First-principles data

Crystal  Space group  Method  Remark  Mean atomic volume [Å3/atom]  experiment
B1 ferrous oxide  -  r²SCAN+D3  -  9.5  volume 10.12 Å³/atom (298 K, diffraction)
LiBaB9O15  R-3c  revPBE  -  12.3  volume 11.37 Å³/atom (293 K, diffraction)
strontium magnesium tin selenide SrMgSnSe₄  Fdd2  vdW-DF3-opt2  -  28.6  volume 28.47 Å³/atom (293 K, diffraction)
orthorhombic palladium diselenide  -  HSEsol  -  22.2  volume 21.20 Å³/atom (diffraction)
AgAlTe2  I-42d  DFT (r2SCAN)  -  30.7  volume 29.31 Å³/atom (diffraction)
quicklime  -  LAK  -  14.0  volume 13.92 Å³/atom (298 K, diffraction)
tetragonal neodymium vanadate  -  DFT (LDA)  -  13.9  volume 14.39 Å³/atom (diffraction)
ilmenite-type nickel(II) titanate  -  LAK  -  10.3  volume 10.11 Å³/atom (diffraction)
tetratitanium heptoxide  P-1  r²SCAN+D4  -  10.5  volume 10.57 Å³/atom (diffraction)
Mn-Ni compound MnNi  P4/mmm  DFT (PBEsol)  -  11.1  volume 11.89 Å³/atom (diffraction)
A15 vanadium-gallium  -  vdW-DF3-opt2  -  13.4  -
B33 HfPt  -  HSE06+D3  -  17.9  HfPt (Pm-3m): volume 16.85 Å³/atom (diffraction)
AlB2-type titanium diboride  -  BEEF-vdW  -  8.5  volume 8.55 Å³/atom (diffraction)
PbBi2S4  Pnma  DFT (PBE)  it relaxed far from the starting structure  26.9  volume 25.03 Å³/atom (diffraction)
yttrium dialuminide  Fd-3m  BEEF-vdW  -  20.2  -
cubic spinel zinc gallate  -  optB86b-vdW  -  10.6  -
cesium tetrachlorocuprate(II)  Pnma  DFT (r2SCAN)  -  33.0  volume 32.86 Å³/atom (diffraction)
Li4GeS4  Pnma  optB88-vdW  -  18.6  volume 18.59 Å³/atom (diffraction)
FeB-type YPt  Pnma  HSE06+D3  -  20.9  -
Ho-Pt compound HoPt₃  Pm-3m  DFT (r2SCAN)  -  17.0  volume 16.71 Å³/atom (diffraction)
bismuth-I  -  OFR2  -  34.6  volume 35.07 Å³/atom (78 K, diffraction)
AuBe5-type ZrNi5  F-43m  r²SCAN0  -  12.8  -
BaTe₄O₉  C2/c  BLYP  -  19.5  volume 16.88 Å³/atom (293 K, diffraction)
hexaindium heptasulfide  P2₁/m  HSE06+D3  -  22.1  volume 22.86 Å³/atom (diffraction)